Calculations on ZrCl₄ (P2/c, monoclinic) with PET-OMAD-S+D3(BJ) (machine-learned potential) yield a mean atomic volume of 25.6 A^3/atom. Experimentally, it has a volume of 27.82 Å³/atom (diffraction).

Calculations on SnCs₂GeBr₆ (P4/mmm, tetragonal) (1 + 1 superlattice) with GGA-PBEsol yield a mean atomic volume of 35.6 A^3/atom.

Calculations on Bi₂Mg₂Sr (P3̄m1, trigonal) with MACE-MPA-0 (machine-learned potential) yield a mean atomic volume of 32.6 A^3/atom.

With PET-OMat-S (machine-learned potential), we obtain for NiPtCo (P3m1, trigonal) a mean atomic volume of 12.8 A^3/atom.

Calculations on dhcp Al (P63/mmc) with WC yield a mean atomic volume of 16.3 A^3/atom. Experiment gives Al (Fm-3m) a volume of 16.41 Å³/atom (diffraction).

Calculations on IrCo (P3̄m1, trigonal) (2 + 2 superlattice) with GGA-PBEsol yield a mean atomic volume of 12.5 A^3/atom.

With r²SCAN, we obtain for ZrHfH₄ (R3̄m, rhombohedral) a mean atomic volume of 8.9 A^3/atom.

With LDA, we obtain for MnNiSeTe (P3m1) a mean atomic volume of 17.3 A^3/atom.

With r²SCAN, we obtain for Ti₂ZrHfSi₂Ge₂ (Pm, monoclinic) (2 + 2 superlattice) a mean atomic volume of 16.6 A^3/atom.

Calculations on 4H hexagonal Ag with CHGNet 0.3.0 (machine-learned potential) yield a mean atomic volume of 18.0 A^3/atom. When it is measured, the volume is 18.04 Å³/atom (diffraction).

Calculations on Al₂B₂N₂AsP (P6̄m2, hexagonal) (1 + 1 superlattice) with PBE+D3(BJ) yield a mean atomic volume of 14.5 A^3/atom.

Calculations on WSSe (Cm, monoclinic) with PBE+D3(BJ) yield a mean atomic volume of 18.7 A^3/atom.

Calculations on MoO₃ (P4/nmm, tetragonal) with LDA yield a mean atomic volume of 13.6 A^3/atom. When MoO3 (Pnma) is measured, the volume is 12.69 Å³/atom (diffraction).

With PET-OMat-S (machine-learned potential), we obtain for α-NiS (P6₃/mmc, hexagonal) a mean atomic volume of 13.3 A^3/atom. As measured, it has a volume of 13.71 Å³/atom (300 K, diffraction).

With PET-OMAD-S+D3(BJ) (machine-learned potential), we obtain for Al2SbAs (P-4m2) (4 + 4 superlattice) a mean atomic volume of 25.1 A^3/atom.

With PET-MAD-S 1.6 (machine-learned potential), we obtain for TiHfN (Pmn2₁, orthorhombic) a mean atomic volume of 13.8 A^3/atom.